Compound, Space group, experiment, Theory, Theoretical least direct gap [eV]
Rb2SiS3, C2/m, -, r2SCAN+rVV10, 3.29
FeCrO3, R3c, "FeCrO3 (alloy, R-3c): band gap = 1.67 eV (diffuse reflectance at room temperature)", r2SCAN+U, 2.21
Rb3Sb2Br9, P-3m1, optical gap = 2.48 eV, r2SCAN+rVV10, 1.97
Ra2BaPoO6, Fm-3m, -, HSE06, 3.69